formula; space group; measured; method; mean atomic volume [A^3/atom]
Ba2Ga3Ge (barium gallium germanide); No. 191; -; r2SCAN meta-GGA; 28
ordered MgSe0.5Te0.5; No. 123; -; SevenNet-0 (machine-learned potential); 24
Ca3SiO; No. 74; Ca3SiO (Pnma): volume = 20.98 Å³/atom (diffraction); MACE-MPA-0+D3(BJ) (machine-learned potential); 21
Cu4Si (copper silicide); No. 87; -; HSEsol; 12
Ba3Au4In2 intermetallic; No. 12; -; GGA-PBEsol; 28
ordered Sn0.5Ge0.5; No. 51; -; DFT-LDA; 27
ordered Cs2MgPbAs1.5P0.5; No. 42; -; r2SCAN meta-GGA; 35
CaNi2Ga intermetallic; No. 194; -; MACE-MPA-0 (machine-learned potential); 18
Nb2Co2Cu; P4/mbm; -; DFT-LDA; 13
CaAgGe2; P21/m; -; r2SCAN meta-GGA; 21
monoclinic Ga2S3; No. 9; volume = 21.34 Å³/atom (294 K, diffraction); r2SCAN meta-GGA; 22
Zn2PbMnO6 (zinc lead manganese oxide); No. 146; -; PET-OMat-S+D3(BJ) (machine-learned potential); 11